monoclinic Cr<sub>2</sub>Nb<sub>2</sub>C<sub>3</sub> [C2/m, monoclinic]; r2SCAN; cell volume per atom: 11.2 Å^3/atom
cubic PtPbTe [P2<sub>1</sub>3, cubic]; r2SCAN; cell volume per atom: 24.8 Å^3/atom
monoclinic ZrHf<sub>5</sub>N<sub>5</sub> [C2/m, monoclinic]; r2SCAN; cell volume per atom: 12.7 Å^3/atom
cubic V<sub>2</sub>Tb<sub>2</sub>O<sub>7</sub> [Fd-3m, cubic]; r2SCAN+U; cell volume per atom: 11.5 Å^3/atom
tetragonal MoNbZr [P4/nmm, tetragonal]; r2SCAN+rVV10; cell volume per atom: 18.6 Å^3/atom
Gd4Ga2O9 [P21/c]; HSE06; cell volume per atom: 14.5 Å^3/atom
BaAlF5 [P212121]; r2SCAN; cell volume per atom: 13.4 Å^3/atom; vs measured: volume 13.55 Å³/atom (diffraction)
hexagonal Ni<sub>3</sub>NaS<sub>3</sub> [P6<sub>3</sub>/m, hexagonal]; r2SCAN+rVV10; cell volume per atom: 15.8 Å^3/atom
tetragonal Sn<sub>3</sub>NiCa [I4mm, tetragonal]; r2SCAN; cell volume per atom: 23.8 Å^3/atom
triclinic Sr<sub>2</sub>Li<sub>2</sub>Ge<sub>5</sub>O<sub>13</sub> [P-1, triclinic]; r2SCAN; cell volume per atom: 14.1 Å^3/atom
cubic Ni<sub>6</sub>MnGe [Fm-3m, cubic]; r2SCAN; cell volume per atom: 11.1 Å^3/atom
trigonal GeSi<sub>7</sub>O<sub>16</sub> [P3<sub>1</sub>21, trigonal]; r2SCAN; cell volume per atom: 12.7 Å^3/atom
YNiGe [Pnma]; r2SCAN; cell volume per atom: 17.6 Å^3/atom
η-Ni<sub>2</sub>Nb<sub>3</sub>Si; PBEsol; cell volume per atom: 14.2 Å^3/atom
monoclinic RhCaBa<sub>2</sub> [C2/m, monoclinic]; r2SCAN+rVV10; cell volume per atom: 42.0 Å^3/atom
orthorhombic SnSr<sub>2</sub>O<sub>4</sub> [Pbam, orthorhombic]; r2SCAN; cell volume per atom: 14.8 Å^3/atom
orthorhombic CoFeB<sub>2</sub> [Pmc2<sub>1</sub>, orthorhombic]; r2SCAN; cell volume per atom: 7.8 Å^3/atom
orthorhombic PtGeS [Pca2<sub>1</sub>, orthorhombic]; r2SCAN; cell volume per atom: 17.1 Å^3/atom
Y5Ga2Sb2 [Cmce]; r2SCAN+rVV10; cell volume per atom: 26.5 Å^3/atom
tetragonal HgMgS<sub>2</sub> [P-4m2, tetragonal]; r2SCAN; cell volume per atom: 24.2 Å^3/atom
trigonal Pt<sub>2</sub>PbTe<sub>3</sub> [P-3m1, trigonal]; optB86b-vdW; cell volume per atom: 26.0 Å^3/atom
hexagonal Si<sub>3</sub>As<sub>2</sub>O<sub>9</sub> [P6<sub>3</sub>/m, hexagonal]; HSE06+D3; cell volume per atom: 13.1 Å^3/atom
orthorhombic ZnSeO<sub>3</sub> [Pnma, orthorhombic]; r2SCAN; cell volume per atom: 11.5 Å^3/atom; vs measured: ZnSeO3 (Pbca): volume 13.40 Å³/atom (diffraction)
orthorhombic Sc<sub>4</sub>C<sub>2</sub>As [Cmcm, orthorhombic]; r2SCAN; cell volume per atom: 16.1 Å^3/atom